Simulation summary

PBEsol gives a sheet of Ta2Mo2Se5S3 a work function of 5.59 eV.
Experiment gives BN (cubic, F-43m) an electron affinity of -0.3 eV. HSE06@PBE predicts that a sheet of r-BN (R3m) (1 layer) has an electron affinity of 0.99 eV.
LAK predicts that Sb substituting for Sn in SnGe7 (Pmm2) (1 in 4) (remark: doubtful: it includes the strain energy of another functional's geometry) has a substitution energy of 0.60 eV.
PBEsol predicts that Pb5SSe2Te2(11-20) surface (No. 160) (6.6 Å film) has an electron affinity of 4.07 eV.
PBE predicts that K4ZnAsP (R3m) has a volume of 36.2 Å³/atom.
PBE predicts that a neutral Ti vacancy (VTi) (site 1 of 2) in ordered TiSi0.5Ge0.5 (No. 47) (32-atom cell) has a mean outward shift of the defect site's first shell of neighbours of -0.058 Å and a largest shift of a host atom of 0.126 Å.
r2SCAN predicts that P substituting for Se in Sn2SeO3 (R-3m) (1 in 4) has a computed widest gap near the Fermi level of 0.859 eV and a computed gap between filled and empty levels of 0.585 eV.
LDA gives a neutral C-on-N antisite in Hf4Al2CN (P-3m1) (32-atom cell) a density of states within about 0.4 eV of the Fermi level of 0.337 states/eV per atom.
HSE06@PBE gives MgZnW2O8 (No. 3) a computed widest gap near the Fermi level of 4.960 eV and a computed gap between filled and empty levels of 4.960 eV.
HSE03 gives LiH (No. 225) a computed smallest direct gap of 3.779 eV.
PBEsol predicts that a Ti substitutional on Ta (TiTa) in ordered Ta0.5Nb0.5P (No. 44) (20% Ti) has a lattice constant a of 3.305 Å, a lattice constant b of 3.319 Å, a lattice constant c of 11.27 Å, a mean distance from the doped site to its 6 nearest neighbours of 2.495 Å and a change in volume per atom of -0.330 %.
Measurements on NaF (Fm-3m) find a volume of 12.49 Å³/atom (341 K, diffraction). PBE gives rock salt NaF (No. 225) a volume of 12.9 Å³/atom.
MEAM (force field) gives MnFe5 (No. 12) a bulk modulus of 162 GPa.
PBEsol gives a (110) film of AgCl (about 10 Å thick, with Cu for the outermost Ag) an ionization energy of 5.89 eV.
vdW-DF-cx gives Zn6Se2STe3 (No. 157) (remark: doubtful: it includes the strain energy of another functional's geometry) an energy of formation of -0.49 eV/atom.
PBEsol gives the (110) surface of rock-salt TiN (Fm-3m) (9.0 Å film) (remark: doubtful: it includes the strain energy of another functional's geometry) a surface energy of 2.91 J/m2.
PBEsol predicts that a neutral Al vacancy (VAl) (4-fold site) in RuCuAl4 (No. 166) (24-atom cell) has a density of states within about 0.4 eV of the Fermi level of 0.448 states/eV per atom.
In experiments on bulk Sb2Te3 (R-3m), the band gap is 0.28 eV. HSE06@PBE predicts that a sheet of Sb2Te3 (No. 62) (1 layer) has a computed band gap of 1.20 eV.
PBEsol predicts that a Li substitutional on Cu (LiCu) in MoIrCuAl6 (No. 8) (1 in 4) (remark: doubtful: it includes the strain energy of another functional's geometry) has a substitution energy of 1.16 eV.
RPBE gives a Bi substitutional on Sr (BiSr) in cubic SrTiO3 (No. 221) (1 in 8) (remark: doubtful: it includes the strain energy of another functional's geometry) a substitution energy of 5.58 eV.
r2SCAN gives the (001) surface of S phase (MgCuAl2) (7.0 Å film) a work function of 4.02 eV.
Experimentally, Sb2Se3 (orthorhombic, Pnma) has a formation enthalpy of -127 kJ/mol. r2SCAN+D4 gives rhombohedral Sb2Se3 (No. 166) (remark: doubtful: it includes the strain energy of another functional's geometry) an energy of formation of -0.27 eV/atom.
PBE+D3(BJ) predicts that a sheet of ordered InTe0.5Se0.5 (No. 160) (2 layers) has a mean distance to the nearest neighbour of 2.747 Å, a height between the outermost atoms of 13.96 Å and a mean spacing of the layers of 8.480 Å.
PBEsol gives Ca2Sn2SiGeO10 (No. 5) an energy of formation of -2.40 eV/atom.
PBEsol predicts that a sheet of Al2In4Te3Se3 (remark: doubtful) has an electron affinity of 3.89 eV.
PBEsol gives neutral H in an interstitial position (H_i) in In6PAs5 (No. 156) (36-atom cell, from the pure elements) a defect formation energy of 1.26 eV.
PET-OMAD-S (machine-learned potential) gives the (10-10) surface of TaN (P-62m) (7.5 Å film) a surface energy of 2.51 J/m2.
LDA gives the (10-10) surface of TiCoSi (P-62m) (20.6 Å film) a density of states within about 0.2 eV of the Fermi level of 0.864 states/eV per atom.
LDA gives a neutral Ge-on-Si antisite (GeSi) (next to 4 Ge) in ordered Ge0.6Si0.4 (No. 166) (30-atom cell, Ge-rich) (remark: doubtful: it includes the strain energy of another functional's geometry) a defect formation energy of -0.01 eV.
SevenNet-0 (machine-learned potential) predicts that BaSrCoNiO5 (No. 47) has a bulk modulus of 106 GPa.
PBE gives a sheet of Bi2Sb2SeTe4S a highest zone-centre vibration of the computed cell of 228.7 cm⁻¹ and an energy of mixing from Bi2Sb2SeTe5 and Bi2Sb2SeS5 as such sheets of 12.64 meV/atom.
PBE predicts that NaAgSc2TeSe3 (No. 47) has a computed band gap of 0.00 eV.